PBEsol gives Ba1 O6 Sr1 Ti2 (space group P4mm) (biaxial ε_∥ = -2%, (110) plane) a strain along the (110) plane normal of 1.214 %.

PBEsol+D3(BJ) gives fluorite-type MgF2 an atomic volume of 10 A^3/atom. Measurements on MgF2 (P42/mnm) find a volume of 10.73 Å³/atom (diffraction).